[evGW0] monoclinic Ga2Se3: computed band gap = 2.6 eV [measured: band gap 1.98 eV (β, 300 K, electrical)]
[HSE06] O1 V1 in Pmmn, no. 59: computed band gap = 3.3 eV
[HSE06] Ca2AlCrO5 in Ima2: computed band gap = 4.0 eV
[HSE06 with spin-orbit coupling] Ba1 N6 in P21/m, no. 11: computed band gap = 5.1 eV
[r2SCANh] Al1 Cu1 Ge1 Se4 in I-4, no. 82: computed band gap = 2.0 eV [measured: Al1 Cu1 Ge1 Se4 (tetragonal): band gap 2.25 eV]
[HSE06] Hf1 Mo1 O4 in Cmmm, no. 65: computed band gap = 1.1 eV
[r2SCAN+U] Ba2 O11 Te2 V2 in P21/m, no. 11: computed band gap = 3.6 eV
[HSE06] In1 Se3 Si1 in R-3, no. 148: computed band gap = 1.6 eV
[GW (G0W0@r2SCAN)] Al2 S1 Si1 in I-42d, no. 122: computed band gap = 2.0 eV
[r2SCAN] SrHfO3 in Pnma: computed band gap = 4.8 eV [measured: SrHfO3 (Pnma): band gap 6.1 eV (film, spectroscopic ellipsometry)]
[G0W0 with spin-orbit coupling] Ca3Nb2O8 in I41/a: computed band gap = 5.8 eV
[HSE06] O6 Pb2 Pt1 in P42/mnm, no. 136: computed band gap = 0.8 eV